Computed values

## Bi3SbSe6 in R-3m
HSE06 results
remark: without spin-orbit coupling
computed band gap: 0.6 eV

## KRh2Ge2 in I4/mmm
r²SCAN results
formation energy: -0.5 eV/atom

## IInS4Sb2 in C2/m, monoclinic
r²SCAN+rVV10 results
shear modulus: 21 GPa
Young's modulus: 51 GPa

## C18Hf36Si17Zn in P-6m2, hexagonal
r²SCAN results
volume: 15 Å³/atom

## Ac3Pt5 in P-62m, (20-21) surface
r²SCAN results
surface energy: 1.1 J/m2

## (100)-oriented AlGaSe4Zn surface in I-4, tetragonal
r²SCAN results
surface energy: 0.6 J/m2

## ordered Ge0.125Si0.875 in P-43m, cubic, interstitial tin atom (Sn_{i})
a hydrogen-like model (on r²SCAN's band mass) results
remark: a hydrogen-like estimate
defect's donor level by DD-RSH-CAM, below the conduction-band bottom: 0.03 eV
defect's deepest level by DD-RSH-CAM, from the nearer band edge: 0.13 eV

## barium tetragermanate-type BaO9Si4 in P321, trigonal, interstitial iron atom (Fe_{i})
r²SCAN, against HSE06's band edges results
defect's donor level, below the conduction-band bottom: 1.04 eV
defect's acceptor level, above the valence-band top: 5.55 eV
defect's deepest level, from the nearer band edge: 3.01 eV

## Mn3Co4Ga in R-3m
r²SCAN results
bulk modulus: 174 GPa

## AsSe2Y3 in Immm, orthorhombic
r²SCAN results
net magnetic moment: 0.0 μB/atom

## α-elemental tantalum, compare: structure
LDA results
volume in LDA: 17.23 Å³ per atom
formation energy in LDA: 0.000 eV per atom
lab value: volume 18.01 Å³/atom (diffraction)

## PtIn15Se16S8 in Cm
r²SCAN+rVV10 results
remark: the magnetic order is undecided
largest atomic moment: 0.28 μB
magnetisation: 0.01 T
lead of parallel spins over the best other order: 0.0 meV per magnetic atom